Simulation summary

DFT (r2SCAN) run on orthorhombic MnSO4 (#63) (remark: without LO-TO splitting) finished: highest phonon wavenumber at q = 0 (without LO–TO splitting) = 1233 1/cm
DFT (PBEsol) run on orthorhombic Ni6PdFe5 (#65), ε = -4.5% along [100], all other strain components zero finished: mean NN distance = 2.417 Å, minimum first-shell coordination distance d_min of Ni = 2.392 Å, maximum first-shell Ni–neighbour separation r_max = 2.598 Å
DFT (PBEsol) run on cubic CuMo3 (#223) finished: DOS within ~0.2 eV of EF = 0.774 states/eV per atom
DFT-LDA run on orthorhombic CuCo6Ti5 (#71) (remark: doubtful: it includes the strain energy of another functional's geometry) finished: E_form = -0.41 eV/atom
DFT (PBEsol) run on Cd2Hg3S3Se2 (R-3m) finished: V/N = 21.2 Å^3/atom
TASK run on tetragonal Sr3AsClBr2 (#123) finished: me* = 0.44 m0
vdW-DF-cx run on trigonal Ta3Ti4Nb2 (#164) finished: DOS within ~0.2 eV of EF = 1.806 states/eV per atom
DFT (r2SCAN) run on W2RuPt (P4/mmm) finished: ρ = 18.38 g/cm³, mean NN distance = 2.761 Å, cell parameter a = 3.904 Å, c lattice constant = 3.935 Å, ⟨dNN⟩ (Pt site, 12-fold coordination) = 2.768 Å
DFT (PBEsol) run on cubic ZnFe3 (#225) (remark: doubtful: the cell is unstable against strain in DFT) finished: elastic tensor component C11 = 141.3 GPa, elastic tensor component C12 = 196.0 GPa, elastic tensor component C44 = 124.4 GPa
LAK run on tetragonal SbSO (#139) finished: E_form = -0.77 eV/atom
DFT (r2SCAN) run on monoclinic Mo2Ta4ZrHfC6 (#6), +1.5% biaxial strain in (010), no Poisson relaxation finished: mean NN distance = 2.211 Å, minimum first-shell coordination distance d_min of Ta = 2.174 Å, maximum first-shell Ta–neighbour separation r_max = 2.232 Å
PBEsol+DMFT run on triclinic CuS2C2O6Cl6 (#2) finished: long-time d-shell moment in the paramagnet (maximum over sites) = 0.963 μ_B, highest instantaneous on-site magnetic moment of the d electrons = 0.987 μ_B
SG4 run on tetragonal Pb2SnSi13 (#111), biaxially strained by -1.2% in the (001) plane finished: strain-induced change in total energy = 2.677 meV/atom, mean in-plane stress (negative in compression) = -1.599 GPa
PET-MAD-S 1.6 (machine-learned potential) run on tetragonal SnSi4 (#119), biaxially strained by +1% in the (001) plane finished: strain-induced change in total energy = 1.695 meV/atom, mean in-plane stress (negative in compression) = 1.197 GPa
PET-OMat-S (machine-learned potential) run on Pd2Pt13 (P-1) finished: modulus of rigidity (Hill average) = 40.64 GPa, modulus of elasticity (Hill average) = 115.3 GPa, Poisson's ratio νH in the Hill approximation = 0.419, longitudinal wave velocity of the polycrystalline aggregate = 3.857 km s⁻¹, transverse acoustic velocity vT in polycrystalline form = 1.442 km s⁻¹, Debye temperature ΘD from the average sound velocity = 195.1 K
hybrid DFT (HSE06) run on rhombohedral V2ZnMg3O8 (#166), under uniaxial strain of -2.4% in the [0001] direction finished: calculated electronic band gap = 0.00 eV
r2SCAN+rVV10 run on hexagonal Co5Rh (#189) finished: calculated electronic band gap = 0.00 eV
DFT (r2SCAN) run on sphalerite-type CdSe, biaxially strained by +1.6% in the (110) plane finished: V/N = 29.4 Å^3/atom; vs experiment: unstrained CdSe (P63mc): volume = 28.05 Å³/atom (diffraction)
DFT (r2SCAN) run on trigonal SnInO3 (#162), biaxially strained by -2.4% in the (0001) plane finished: out-of-plane strain normal to (0001) = 2.410 %
DFT-LDA run on rhombohedral AgYO2 (#166) (remark: doubtful: it includes the strain energy of another functional's geometry) finished: E_form = -2.52 eV/atom
optB86b-vdW run on tetragonal Fe2Y3B2N3 (#139), FM spin arrangement finished: magnetization M = 0.23 Bohr magnetons per atom
HISS run on beta-MnO2 (P42/mnm), +1.5% biaxial strain in the (001) plane, other dimensions held finished: calculated electronic band gap = 2.35 eV; vs experiment: unstrained MnO2 (pyrolusite, P42/mnm): band gap = 0.25 eV
DFT (r2SCAN) run on cubic B4As3N (#215) finished: ρ = 5.073 g/cm³, mean NN distance = 1.849 Å, cell parameter a = 4.519 Å, ⟨dNN⟩ (N site, 4-fold coordination) = 1.734 Å
DFT (PBEsol) run on tetragonal PbPd5Re (#123) finished: E_form = 0.06 eV/atom